DFT results

Task: estimate the r²SCAN result for dicalcium diphosphate (C2/m, monoclinic).
Answer: elastic stiffness constant C<sub>44</sub> 63.9 GPa, elastic stiffness constant C<sub>55</sub> 66.5 GPa, elastic stiffness constant C<sub>66</sub> 39.8 GPa, elastic stiffness constant C<sub>15</sub> -20.6 GPa, elastic stiffness constant C<sub>25</sub> 28.7 GPa and elastic stiffness constant C<sub>35</sub> 7.6 GPa

Q: What does r²SCAN give for Ag<sub>2</sub>Sb<sub>2</sub>S<sub>5</sub> (P-1, triclinic)?
A: The elastic stiffness constant C<sub>24</sub> is 8.1 GPa, the elastic stiffness constant C<sub>25</sub> is -0.2 GPa, the elastic stiffness constant C<sub>26</sub> is -11.5 GPa, the elastic stiffness constant C<sub>34</sub> is 15.8 GPa, the elastic stiffness constant C<sub>35</sub> is -7.7 GPa and the elastic stiffness constant C<sub>36</sub> is -4.3 GPa.

Task: estimate the r²SCAN result for pyrochlore dysprosium dititanate.
Answer: elastic stiffness constant C<sub>11</sub> 369 GPa, elastic stiffness constant C<sub>12</sub> 128 GPa and elastic stiffness constant C<sub>44</sub> 108 GPa
In the lab, it shows a C11 of 346.7 GPa (single crystal, resonant ultrasound spectroscopy), a C12 of 122.1 GPa (single crystal, resonant ultrasound spectroscopy) and a C44 of 97.38 GPa (single crystal, resonant ultrasound spectroscopy).

Task: estimate the r²SCAN result for YTi<sub>2</sub>CoIr (I4mm, tetragonal).
Answer: elastic stiffness constant C<sub>11</sub> 182 GPa, elastic stiffness constant C<sub>12</sub> 126 GPa, elastic stiffness constant C<sub>13</sub> 113 GPa, elastic stiffness constant C<sub>33</sub> 203 GPa, elastic stiffness constant C<sub>44</sub> 39.2 GPa and elastic stiffness constant C<sub>66</sub> 69.1 GPa

Q: What does r²SCAN give for SrAgCuSe<sub>2</sub> (C2/m, monoclinic) (remark: elastically unstable)?
A: The elastic stiffness constant C<sub>46</sub> is 0.5 GPa.

Q: What does r²SCAN give for BaSrCa<sub>2</sub>In<sub>2</sub> (P-3m1, trigonal)?
A: The elastic stiffness constant C<sub>11</sub> is 51.0 GPa, the elastic stiffness constant C<sub>12</sub> is 20.5 GPa, the elastic stiffness constant C<sub>13</sub> is 11.3 GPa, the elastic stiffness constant C<sub>33</sub> is 18.1 GPa, the elastic stiffness constant C<sub>44</sub> is 11.9 GPa and the elastic stiffness constant C<sub>14</sub> is -0.6 GPa.

Q: What does r2SCAN+rVV10 give for Na<sub>2</sub>Ni(CN)<sub>4</sub>·3H<sub>2</sub>O (P-1, triclinic)?
A: The elastic stiffness constant C<sub>11</sub> is 22.7 GPa, the elastic stiffness constant C<sub>12</sub> is 17.0 GPa, the elastic stiffness constant C<sub>13</sub> is 18.0 GPa, the elastic stiffness constant C<sub>22</sub> is 50.5 GPa, the elastic stiffness constant C<sub>23</sub> is 27.4 GPa and the elastic stiffness constant C<sub>33</sub> is 55.8 GPa.

Task: estimate the r²SCAN result for CaPdGa<sub>2</sub>Al (Imm2, orthorhombic).
Answer: elastic stiffness constant C<sub>11</sub> 125 GPa, elastic stiffness constant C<sub>12</sub> 33.0 GPa, elastic stiffness constant C<sub>13</sub> 70.5 GPa, elastic stiffness constant C<sub>22</sub> 127 GPa, elastic stiffness constant C<sub>23</sub> 68.4 GPa and elastic stiffness constant C<sub>33</sub> 130 GPa

Task: estimate the r²SCAN result for CaZn<sub>2</sub>IrO<sub>6</sub> (C2/c, monoclinic).
Answer: elastic stiffness constant C<sub>44</sub> 61.2 GPa, elastic stiffness constant C<sub>55</sub> 44.2 GPa, elastic stiffness constant C<sub>66</sub> 16.6 GPa, elastic stiffness constant C<sub>15</sub> -6.8 GPa, elastic stiffness constant C<sub>25</sub> 3.5 GPa and elastic stiffness constant C<sub>35</sub> -8.9 GPa

Task: estimate the r²SCAN result for LiLaGe<sub>2</sub> (Pnma, orthorhombic).
Answer: elastic stiffness constant C<sub>44</sub> 54.2 GPa, elastic stiffness constant C<sub>55</sub> 38.5 GPa and elastic stiffness constant C<sub>66</sub> 61.9 GPa

Q: What does r²SCAN give for orthorhombic bismuth(III) fluoride?
A: The elastic stiffness constant C<sub>44</sub> is 27.3 GPa, the elastic stiffness constant C<sub>55</sub> is 35.9 GPa and the elastic stiffness constant C<sub>66</sub> is 28.1 GPa.

Task: estimate the r²SCAN result for La3Mg5Ag2 (P4/mbm).
Answer: elastic stiffness constant C<sub>11</sub> 66.7 GPa, elastic stiffness constant C<sub>12</sub> 25.4 GPa, elastic stiffness constant C<sub>13</sub> 39.6 GPa, elastic stiffness constant C<sub>33</sub> 61.0 GPa, elastic stiffness constant C<sub>44</sub> 33.7 GPa and elastic stiffness constant C<sub>66</sub> 18.0 GPa

Q: What does r²SCAN give for Y<sub>2</sub>ScAlO<sub>6</sub> (P2<sub>1</sub>/c, monoclinic)?
A: The elastic stiffness constant C<sub>46</sub> is 9.1 GPa.

Q: What does r2SCAN+rVV10 give for C<sub>8</sub>H<sub>10</sub>ClN<sub>3</sub>O (P-1, triclinic)?
A: The elastic stiffness constant C<sub>24</sub> is -0.9 GPa, the elastic stiffness constant C<sub>25</sub> is 1.9 GPa, the elastic stiffness constant C<sub>26</sub> is 3.0 GPa, the elastic stiffness constant C<sub>34</sub> is 2.8 GPa, the elastic stiffness constant C<sub>35</sub> is -3.4 GPa and the elastic stiffness constant C<sub>36</sub> is -0.4 GPa.

Q: What does r²SCAN give for YCu<sub>2</sub>Zn<sub>2</sub> (I4/mmm, tetragonal)?
A: The elastic stiffness constant C<sub>11</sub> is 122 GPa, the elastic stiffness constant C<sub>12</sub> is 72.5 GPa, the elastic stiffness constant C<sub>13</sub> is 90.1 GPa, the elastic stiffness constant C<sub>33</sub> is 128 GPa, the elastic stiffness constant C<sub>44</sub> is 39.3 GPa and the elastic stiffness constant C<sub>66</sub> is 38.7 GPa.

Task: estimate the r2SCAN+rVV10 result for C<sub>10</sub>H<sub>6</sub>F<sub>4</sub>O<sub>4</sub> (P2<sub>1</sub>/c, monoclinic).
Answer: elastic stiffness constant C<sub>11</sub> 28.1 GPa, elastic stiffness constant C<sub>12</sub> 13.6 GPa, elastic stiffness constant C<sub>13</sub> 7.0 GPa, elastic stiffness constant C<sub>22</sub> 18.9 GPa, elastic stiffness constant C<sub>23</sub> 11.6 GPa and elastic stiffness constant C<sub>33</sub> 18.3 GPa